Compound; Space group; Functional; Energy of Mn²⁺'s emission [eV]
MgF2; Fd-3m; a hybrid's calculation of manganese's light (HSE06 ΔSCF on r2SCAN+U's structure, scaled to measurement); 2.39